First-principles data

At the MACE-MPA-0 (machine-learned potential) level, NbWRuNi5 in Pmm2, orthorhombic shows a volume of 12.7 Å³ per atom.

At the r2SCAN meta-GGA level, NiCdF6 in R-3, rhombohedral (uniaxial strain ∥ [0001]: -2%) shows a volume of 12.2 Å³ per atom.

At the MACE-MPA-0 (machine-learned potential) level, La2NiCuSi4 in Amm2, orthorhombic (under biaxial strain of -2.4% in the (001) plane) shows a volume of 17.9 Å³ per atom.

At the r2SCAN meta-GGA level, NbW4CrN6 in P-6m2, hexagonal (↑↓↑↓ spin stacking of (0001) planes) shows a volume of 10.2 Å³ per atom.

Experiment gives SiC (R3m) a volume of 10.33 Å³/atom (diffraction). At the r2SCAN meta-GGA level, SiC in I-4 shows a volume of 10.8 Å³ per atom.

According to r2SCAN meta-GGA, W2Co2NiRh in C2 has a volume of 12.6 Å³ per atom.

At the DFT (PBEsol) level, V2Pt3 in Immm shows a volume of 14.1 Å³ per atom.

At the SevenNet-l3i5 (machine-learned potential) level, Y2MnPt4As3 in P-4m2, tetragonal shows a volume of 18.9 Å³ per atom.